{"formula": "Ti₂MoCN₂", "sg": "P3m1, #156", "xc": "PET-OMat-S (machine-learned potential)", "lowest zone-centre optic mode frequency (negative when imaginary) [cm^-1]": 92.32}
{"formula": "AlB2-type TaB2", "sg": "P6/mmm", "case": "-3% biaxial strain in the (11-20) plane", "xc": "PET-MAD-S 1.6 (machine-learned potential)", "lowest zone-centre optic mode frequency (negative when imaginary) [cm^-1]": 415.9}
{"formula": "B2 MgAu", "sg": "Pm3̄m, #221", "xc": "GGA-PBEsol", "remark": "without LO-TO splitting", "highest Γ-point phonon frequency [cm^-1]": 205}
{"formula": "AuCuSn₂", "sg": "P3̄m1, #164", "xc": "GGA-PBEsol", "bulk modulus [GPa]": 93}
{"formula": "AgAlO₂", "sg": "P6₃/mmc, #194", "case": "P = 2 GPa", "xc": "GGA-PBEsol", "lattice parameter a [Å]": 2.869, "lattice constant c [Å]": 12.15, "volumetric mass density [g/cm³]": 6.398, "mean nearest-neighbour (NN) spacing [Å]": 1.955, "shortest O nearest-neighbour distance [Å]": 1.913, "largest O–ligand distance in the first coordination shell [Å]": 2.080, "experimental value": "AgAlO2 (P63/mmc) at ambient pressure: a = 2.896, c = 12.219 Å (structure determination)"}
{"formula": "3C-SiC", "case": "uniaxial strain ε = +2% along [001]", "xc": "GFN1-xTB (tight binding)", "electron effective mass m* [m0]": 0.43, "experimental value": "unstrained SiC (3C, F-43m): electron mass = 0.32 m_e (conductivity)"}
{"formula": "half-Heusler TiCoSb", "case": "+2.4% biaxial strain parallel to (001)", "xc": "GGA-PBEsol", "remark": "without LO-TO splitting", "highest Γ-point phonon frequency [cm^-1]": 263, "experimental value": "unstrained TiCoSb (half-Heusler, F-43m): highest zone-centre phonon = 264 cm⁻¹ (300 K, Raman spectroscopy)"}
{"formula": "ordered Sc₀.₅In₀.₅N", "sg": "P4̄m2, #115", "xc": "rSCAN", "harmonic average of the effective mass of holes over crystal directions [m0]": 1.126}
{"formula": "PbGaSiH", "sg": "P3m1", "xc": "GGA-PBEsol", "mean density of states in a window of roughly ±0.2 eV centred on EF [states/eV per atom]": 0.152, "average electron speed at the Fermi level [10⁵ m/s]": 6.400}
{"formula": "AuAgZn₂", "sg": "Fm3̄m, #225", "xc": "GGA-PBEsol", "remark": "without LO-TO splitting", "highest Γ-point phonon frequency [cm^-1]": 156}
{"formula": "HfCd₃", "sg": "I4/mmm, #139", "xc": "GGA-PBEsol", "bulk resistivity × MFP, basal plane [10⁻¹⁶ Ω m²]": 12.99, "out-of-plane (c-axis) ρλ product [10⁻¹⁶ Ω m²]": 10.20}
{"formula": "LiYSe₂", "sg": "R3̄m, #166", "xc": "GGA-PBEsol", "G_VRH [GPa]": 28.24, "E_Hill [GPa]": 70.22, "single-crystal elastic constant C11 [GPa]": 99.92, "single-crystal elastic constant C12 [GPa]": 27.55, "single-crystal elastic constant C13 [GPa]": 23.35}
{"formula": "AuAl₂", "sg": "Fm3̄m, #225", "case": "in the unit cell of AuIn₂", "xc": "r2SCAN meta-GGA", "electron-phonon resistivity at 300 K [μΩ·cm]": 17.8, "experimental value": "unstrained AuAl2 (face-centred cubic, Fm-3m): resistivity = 7.9 μΩ cm"}
{"formula": "B₂NAs", "sg": "P4̄m2, #115", "case": "uniaxial strain ε = -3% along [110]", "xc": "r2SCAN meta-GGA", "mean atomic volume [A^3/atom]": 9.4}
{"formula": "zinc-blende GaSb", "sg": "F-43m", "xc": "PBEsol on HSE06 bands + SOC", "one-third of the trace of the electron mobility tensor at 300 K [cm² V⁻¹ s⁻¹]": 34500, "mean mobility of electrons parallel to the strained plane at T = 300 K [cm² V⁻¹ s⁻¹]": 34500, "out-of-plane electron mobility at 300 K under in-plane strain [cm² V⁻¹ s⁻¹]": 34500, "Tr(μh)/3 at T = 300 K [cm² V⁻¹ s⁻¹]": 932.4, "average hole mobility in the strained plane at 300 K [cm² V⁻¹ s⁻¹]": 932.4, "hole drift mobility perpendicular to the plane of strain (T = 300 K) [cm² V⁻¹ s⁻¹]": 932.4, "experimental value": "electron mobility = 0.5 m²/(V s) (300 K, pure), hole mobility = 0.085 m²/(V s) (zinc blende, 298 K)"}
{"formula": "TaIr2Al", "sg": "P4/mmm", "xc": "r2SCAN meta-GGA", "mean density of states in a window of roughly ±0.2 eV centred on EF [states/eV per atom]": 0.396, "average electron speed at the Fermi level [10⁵ m/s]": 7.424, "G_VRH [GPa]": 144.8, "E_Hill [GPa]": 369.2, "single-crystal elastic constant C11 [GPa]": 489.6, "single-crystal elastic constant C12 [GPa]": 149.4}
{"formula": "wurtzite ZnS", "case": "-3% (112̄0) biaxial strain, out-of-plane dimension fixed", "xc": "HSE06@PBE", "theoretical Eg^dir [eV]": 3.791, "experimental value": "unstrained ZnS (2H, P63mc): band gap = 3.91 eV (2 K, gap at Gamma)"}
{"formula": "Al₃PSb₂", "sg": "I4̄m2, #119", "xc": "HSE06@PBE", "theoretical Eg^dir [eV]": 1.466}
{"formula": "wurtzite BeO", "sg": "P6₃mc, #186", "case": "-1.5% biaxial strain parallel to (0001)", "xc": "GGA-PBEsol", "G_VRH [GPa]": 159.0, "E_Hill [GPa]": 390.6, "single-crystal elastic constant C11 [GPa]": 478.8, "single-crystal elastic constant C12 [GPa]": 153.0, "single-crystal elastic constant C13 [GPa]": 96.29, "experimental value": "unstrained BeO (P63mc): C12 = 125 GPa (from X-ray data); unstrained BeO (bromellite, P63mc): shear modulus = 161.8 GPa (ultrasonic), C11 = 470 GPa (298 K); unstrained BeO (hexagonal, P63mc): Young's modulus = 386 GPa (293 K); unstrained BeO (wurtzite, P63mc): C13 = 88.5 GPa (298 K, ultrasonic)"}
{"formula": "ordered RuGe₀.₅Si₀.₅", "sg": "P4/mmm, #123", "xc": "r2SCAN meta-GGA", "bulk modulus [GPa]": 255}
{"formula": "AlBP₂", "sg": "P4̄m2, #115", "case": "uniaxial strain ε = -1% along [100]", "xc": "PBE+D3", "strain energy Es [meV atom⁻¹]": 1.030, "uniaxial stress σ (positive in tension) [GPa]": -2.067}
{"formula": "delafossite CuInO₂", "sg": "R3̄m, #166", "xc": "BLYP", "bulk modulus [GPa]": 106}
{"formula": "kotulskite (PdTe)", "sg": "P63/mmc", "case": "+0.75% biaxial strain in the (0001) plane", "xc": "RPBE", "mean density of states in a window of roughly ±0.2 eV centred on EF [states/eV per atom]": 0.492, "average electron speed at the Fermi level [10⁵ m/s]": 6.071}
{"formula": "NaCl-type YS", "case": "uniaxial strain ε = +2% along [110]", "xc": "r2SCAN meta-GGA", "mean density of states in a window of roughly ±0.2 eV centred on EF [states/eV per atom]": 0.437, "average electron speed at the Fermi level [10⁵ m/s]": 8.947, "direction-averaged Drude plasma frequency [eV]": 6.817, "directionally averaged resistivity–mean free path product [10⁻¹⁶ Ω m²]": 10.22, "strain energy Es [meV atom⁻¹]": 1.993, "uniaxial stress σ (positive in tension) [GPa]": 1.653}